Calculated properties

Q: What does DFT (r2SCAN) give for the 193Ir Mössbauer spectrum of Li4SnIrO6 in C2?
A: The Mössbauer quadrupole splitting of iridium is -4.83 mm/s, the Vzz at the Ir nucleus is -31.3 ×10²¹ V/m² and the EFG asymmetry (Ir) is 0.07.

Task: estimate the r2SCAN+rVV10 result for PTe2Y4Zn in P2/m.
Answer: free-carrier plasma frequency 2.02 eV, rms Fermi velocity ⟨v_F²⟩^(1/2) 2.98 ×10⁵ m/s, figure of merit ρ0λ 39.6 ×10⁻¹⁶ Ω m², min. plasma freq. 1.91 eV, ħω_p (max) 2.12 eV and resistivity–mean free path product along the best axis 37.1 ×10⁻¹⁶ Ω m²

Q: What does DFT (r2SCAN) give for the 193Ir Mössbauer resonance in IrTi3Zr2 in R-3m?
A: The Mössbauer quadrupole splitting of iridium is 3.86 mm/s, the Vzz at the Ir nucleus is 25.1 ×10²¹ V/m² and the EFG asymmetry (Ir) is 0.00.

Task: estimate the HSE06 + SOC result for free holes in C7H7LaN2O8 in P-1 (remark: The holes are so heavy that they may hop rather than move in bands, which the calculation assumes).
Answer: max. power factor/τ (T = 300 K) 1.7 ×10¹⁰ W/(m K² s), max. power factor/τ (T = 600 K) 2.5 ×10¹⁰ W/(m K² s) and max. power factor/τ (T = 900 K) 3.3 ×10¹⁰ W/(m K² s)

Q: What does HSE06 + SOC give for conduction electrons in F6InLa in Fm-3m?
A: The Seebeck coefficient S at T = 600 K and doping concentration 1e+18 cm⁻³ is -535 μV K⁻¹, the Seebeck coefficient S at T = 600 K and doping concentration 1e+19 cm⁻³ is -338 μV K⁻¹, the Seebeck coefficient S at T = 600 K and doping concentration 1e+20 cm⁻³ is -156 μV K⁻¹ and the Seebeck coefficient S at T = 600 K and doping concentration 1e+21 cm⁻³ is -43 μV K⁻¹.

Q: What does HSE06+D3 give for LiO4Ti2 spinel?
A: The calculated direct band gap is 0.64 eV.

Q: What does r2SCAN+rVV10 with HSE06 band edges give for a magnesium ditelluride (100) (Pa-3)/lead selenide (100) (Fm-3m) junction (remark: this method missed its lab check)?
A: The barrier height for electrons going from the substrate to the film is 0.76 eV.

Q: What does DFT (r2SCAN) give for LiSrPO4 in P61?
A: The √⟨u_c²⟩ of O at 298 K is 0.103 Å and the √⟨u_⊥c²⟩ of O at 298 K is 0.103 Å.

Q: What does DFT (r2SCAN) give for Ba4MgGa3 in Pmm2?
A: The calculated energy band gap is 0.00 eV.

Task: estimate the r2SCAN0 result for TiMn2 in P63/mmc.
Answer: formation energy from the elements 0.08 eV atom⁻¹
Experiment gives it a formation enthalpy of -87 kJ/mol (at 298 K, by drop calorimetry).

Task: estimate the r2SCAN with HSE06 band edges result for Nb on W's site in Na3Ag3W2O6F6 in R-3 (in equilibrium with the phases into which the crystal would decompose) (remark: further charges may be stable).
Answer: ΔHf (EF = E_VBM + Eg/2) 0.50 eV

Task: estimate the DFT (r2SCAN) result for ordered Sr0.5Ca0.5AuZn in P-3m1.
Answer: Vzz at the Au nucleus 23.8 ×10²¹ V/m², EFG asymmetry (Au) 0.00, magnitude of e²qQ/h at the Au site 315 MHz and highest pure quadrupole resonance frequency of gold 158 MHz

Task: estimate the r2SCAN+rVV10 result for Cl12La7Re in R-3.
Answer: hole effective mass mh* in the (001) plane 12 m_e and effective mass of holes in the c direction 1.6 m_e

Task: estimate the r2SCAN with HSE06 band edges result for interstitial N in orthorhombic MgGeN2 in Pna21.
Answer: (3+/2+) thermodynamic transition level above the valence band edge 0.12 eV

Task: estimate the DFT (r2SCAN) result for Be4Te3Se in P-4m2.
Answer: refractive index for light polarized perpendicular to the c axis 2.571 and refractive index for light polarized along the c axis 2.570

Task: estimate the r2SCAN with HSE06 band edges result for a barium-on-lanthanum antisite (BaLa) in Ba2LaO6Sb in R-3 (in the growth that favours it most).
Answer: formation energy in the 0 charge state with the Fermi level at the valence band maximum 1.12 eV and formation energy in the -1 charge state with the Fermi level at the valence band maximum 2.21 eV

Task: estimate the G0W0@r2SCAN result for karrooite (MgO5Ti2) (on the r2SCAN structure).
Answer: calculated direct band gap 4.77 eV
As measured, MgO5Ti2 (Cmcm) has a band gap of 3.6 eV (298 K).

Task: estimate the r2SCAN with HSE06 band edges result for strontium at the silver position (SrAg) in wurtzite-kesterite Ag2S4SiZn (site 2a at 0 0.15 0, in the growth that favours it most) (remark: further charges may be stable).
Answer: formation energy in the -1 charge state with the Fermi level at the valence band maximum 6.02 eV

Q: What does DD-RSH-CAM give for an interstitial hydrogen atom (H_{i}) in half-Heusler PtSbY (remark: further charges may be stable)?
A: The (1+/1-) thermodynamic transition level above the valence band edge is 0.03 eV and the (1+/1-) thermodynamic transition level below the conduction band edge is 0.63 eV.

Q: What does DFT (r2SCAN) give for MnAu2 in I4/mmm?
A: The magnitude of e²qQ/h at the Au site is 181 MHz and the highest pure quadrupole resonance frequency of gold is 90.4 MHz.

Task: estimate the DFT (r2SCAN) result for MgIn12Sn3 in P4/mmm.
Answer: E_hull 69 meV/atom

Task: estimate the HSE06 + SOC result for electrons in ZnS in P3m1.
Answer: max. power factor/τ (T = 300 K) 1.5 ×10¹⁰ W/(m K² s), max. power factor/τ (T = 600 K) 4.7 ×10¹⁰ W/(m K² s) and max. power factor/τ (T = 900 K) 8.4 ×10¹⁰ W/(m K² s)

Q: What does hybrid DFT (HSE06) give for non-crystalline Sb16Se84 (remark: a learned potential made the glass; the network and its density may be an artifact of the potential)?
A: The calculated electronic gap not counting tail states is 2.149 eV.

Q: What does DFT (r2SCAN) give for MnTa6W5 in Immm?
A: The K is 201 GPa and the elastic anisotropy index Aᵁ is 0.07.